O3W in #113, at a pressure of 8 GPa; MACE-MPA-0 (machine-learned potential); enthalpy relative to the P4/ncc structure: 21.36 meV/atom
NiW in #166; PBE; lowest optical phonon at the zone centre (negative if imaginary): 113.8 cm⁻¹
FeO6Sr2Zr in #225; r2SCAN; largest spin moment on one atom: 1.756 μB
AlB2N2P in Imm2, -3.6% biaxial strain in the (001) plane; r2SCAN; density of states within about 0.2 eV of the Fermi level: 0.098 states/eV per atom
Cd3Se4Zn in #156, -2.25% biaxial strain parallel to (0001); MACE-MPA-0 (machine-learned potential); volume: 28 Å³/atom
LaNi3 in #166, -0.5% biaxial strain parallel to (0001); PBEsol; theoretical band gap: 0.0 eV
CrO3 in #40, -1.2% biaxial strain parallel to (001); PET-OMat-S+D3(BJ) (machine-learned potential); volume: 14 Å³/atom; vs lab value: unstrained CrO3 (Ama2): volume 14.71 Å³/atom (diffraction)
MoN2Nb in #164, uniaxially strained by -3% along [0001]; PBEsol; volume: 10 Å³/atom
CuMnO2 in #2, at a pressure of 3 GPa; mBJ; largest spin moment on one atom: 3.545 μB; vs lab value: CuMnO2 (triclinic, magnetically ordered, P-1) at ambient pressure: ordered moment 3.05 μB (powder, for Mn, earlier neutron diffraction)
AsNb2P in #7, under biaxial strain of -2.25% in the (001) plane, other dimensions fixed; PBE; energy relative to the unstrained cell: 25.77 meV/atom; mean in-plane stress, positive in tension: -11.11 GPa
CoAgCu2Al6 in P3m1; PBEsol; formation energy: -0.3 eV/atom
MgPb4S3Se2 in #8, +4.5% [001]/[010] shear strain; HSE06@PBE; theoretical smallest direct gap: 1.489 eV
Bi3SbTe6 in #160, -0.8% biaxial strain parallel to (0001); PBE+D3(BJ); theoretical smallest direct gap: 0.203 eV
B20 MnSi in #198, uniaxially strained by -0.8% along [111]; PBEsol; density of states within about 0.2 eV of the Fermi level: 0.683 states/eV per atom; spin polarisation near the Fermi level: -36.72 %; largest spin moment on one atom: 0.960 μB; energy relative to the unstrained cell: 0.912 meV/atom; uniaxial stress, positive in tension: -3.077 GPa; vs lab value: unstrained MnSi (P213): ordered moment 0.4 μB (for Mn, roughly, in the limit of 0 K)
Al2O6SrTi in #123; PBE; theoretical band gap: 0.4 eV
Co3GeIrSi in #6; r2SCAN; net magnetic moment: 0.5 μB/atom
Ca2Fe6P5 in #139; PBE; net magnetic moment: 0.1 μB/atom
O6PbSnTi2 in #99; PBEsol; bulk modulus: 72 GPa
Ba2HfO6Zr in #123; MACE-MPA-0 (machine-learned potential); volume: 15 Å³/atom
Ge6PbSn in #156; SevenNet-0 (machine-learned potential); volume: 28 Å³/atom
LuO3Y in #221; PBEsol; formation energy: -2.9 eV/atom
SSeW in #164, ordered P-3m1 structure with 14% unlike-atom pairs; PET-OMat-S+D3(BJ) (machine-learned potential); energy relative to the P-6m2 order: -4.998 meV/atom
ZnTe in F-43m, +0.5% biaxial strain in the (110) plane; PBEsol; volume: 28 Å³/atom; vs lab value: unstrained ZnTe (F-43m): volume 28.22 Å³/atom (diffraction)
CrMnSe2 in #164, at a pressure of 2.5 GPa; PBE (remark: not the ground state); volume: 18 Å³/atom